Within PET-OMat-S (machine-learned potential), Co2Pt4AuPd [P4mm] is found to have an E_f of -0.1 eV per atom.

Within LDA, MnAg5 [Cmmm] (remark: doubtful: it includes the strain energy of another functional's geometry) is found to have an E_f of 0.3 eV per atom.

Within r2SCAN, KHf2PbS6 [No. 15] is found to have an E_f of -1.4 eV per atom.

Within LDA, proustite (silver thioarsenite) (remark: doubtful: it includes the strain energy of another functional's geometry) is found to have an E_f of -0.1 eV per atom. Measurements on it find a formation enthalpy of -111 kJ/mol (by high-temperature calorimetry).

Na2Cu2CrTe4 [No. 12] was studied in LDA (remark: doubtful: it includes the strain energy of another functional's geometry), where its E_f equals -0.3 eV per atom.

Within rSCAN, theta-Al2Cu [I4/mcm] (remark: doubtful: it includes the strain energy of another functional's geometry) is found to have an E_f of -0.2 eV per atom. As measured, it has a formation enthalpy of -0.139 eV/atom (θ).

Within PBEsol, Hf2CSb [No. 194] is found to have an E_f of -0.8 eV per atom.

Ni2CuAl4 [R-3m] was studied in SOGGA (remark: doubtful: it includes the strain energy of another functional's geometry), where its E_f equals -0.2 eV per atom.

Within PET-OMat-S (machine-learned potential), Cr6SnSi [No. 143] is found to have an E_f of 0.0 eV per atom.

Within PET-MAD-S 1.6 (machine-learned potential), Y2Pt6B [No. 225] is found to have an E_f of -1.1 eV per atom.

Pd5PbSb [No. 123] was studied in PET-OMAD-S (machine-learned potential), where its E_f equals -0.4 eV per atom.

Within MACE-MPA-0 (machine-learned potential), La2Sc4P2S [No. 8] is found to have an E_f of -1.1 eV per atom.